Rb2MnU3O11 (R-3c): theory against experiment

Volume. Calculations give 15.05 Å³/atom with r2SCAN+U. Measurements give 14.92 Å³/atom (296 K, diffraction).